[MACE-MPA-0 (machine-learned potential)] Hf3O8Sn (Amm2): mean atomic volume = 11.4 A^3/atom
[rigid-ion Morse (force field)] Ca2GeO4 (P21/c): mean atomic volume = 14.5 A^3/atom [observed: Ca2GeO4 (Pnma): volume 14.46 Å³/atom (295 K, diffraction)]
[r²SCAN] hcp Ti, at 2 GPa: mean atomic volume = 17.0 A^3/atom [observed: Ti (P63/mmc) at ambient pressure: volume 17.66 Å³/atom (diffraction)]
[LDA+U] sulvanite-type Cu3Se4Ta: mean atomic volume = 21.2 A^3/atom
[GGA-PBE] C2InV (P3m1), P3m1 configuration, 10% heteroatomic pairs: mean atomic volume = 13.8 A^3/atom
[GGA-PBEsol] RbKMg2F6 (P4/mmm), -0.8% biaxial strain in the (001) plane: mean atomic volume = 12.9 A^3/atom
[GGA-PBE] GaSb, +1% equibiaxial strain in (001): mean atomic volume = 30.3 A^3/atom
[PET-OMAD-S (machine-learned potential)] Hg3La (Pm-3m): mean atomic volume = 25.6 A^3/atom
[PET-OMat-S (machine-learned potential)] L12 Au3Cu: mean atomic volume = 16.5 A^3/atom [observed: volume 15.58 Å³/atom (diffraction)]
[GGA-PBEsol] InGaP2 (P3m1), -0.8% biaxial strain in the (0001) plane: mean atomic volume = 22.4 A^3/atom
[PET-OMat-S+D3(BJ) (machine-learned potential)] ordered In0.8Al0.2P (R3m): mean atomic volume = 24.4 A^3/atom
[r²SCAN] ordered Sc0.5In0.5N (R-3m): mean atomic volume = 12.0 A^3/atom
[vdW-DF-C09] AgCoSi2 (Pmn21), at 3 GPa: mean atomic volume = 13.8 A^3/atom
[GGA-PBE] Er4MgNi (F-43m): mean atomic volume = 25.5 A^3/atom
[GGA-PBEsol] LiZnPS4 (I-4), -3% biaxial strain in the (001) plane: mean atomic volume = 20.3 A^3/atom [observed: unstrained LiZnPS4 (I-4): volume 20.96 Å³/atom (diffraction)]
[SevenNet-0 (machine-learned potential)] scheelite-type NaTcO4 (I41/a): mean atomic volume = 14.8 A^3/atom
[DFT-LDA] ordered GeS0.25Se0.75 (P4/mmm): mean atomic volume = 20.6 A^3/atom
[MACE-MPA-0 (machine-learned potential)] CN2Nb3Ta3 (P3m1), -0.75% equibiaxial strain in (0001): mean atomic volume = 13.4 A^3/atom
[SCC-DFTB (tight binding)] R8 Si (R-3), -1% equibiaxial strain in (0001): mean atomic volume = 17.9 A^3/atom [observed: unstrained Si (Fd-3m): volume 20.02 Å³/atom (298 K, diffraction)]
[GGA-PBEsol] C6Si5Sn (P3m1), at 1.5 GPa: mean atomic volume = 11.1 A^3/atom
[GGA-PBEsol] ordered GeS1.25Te0.75 (Cm): mean atomic volume = 21.7 A^3/atom
[GGA-PBE] Pd4Al3Sn (R3): mean atomic volume = 15.8 A^3/atom
[SevenNet-0 (machine-learned potential)] WMoCuAl5 (P4/mmm): mean atomic volume = 14.8 A^3/atom
[PBE+D3(BJ)] trigonal Se, -2.25% uniaxial deformation along [11-20]: mean atomic volume = 24.1 A^3/atom [observed: unstrained Se (P3121): volume 26.10 Å³/atom (diffraction)]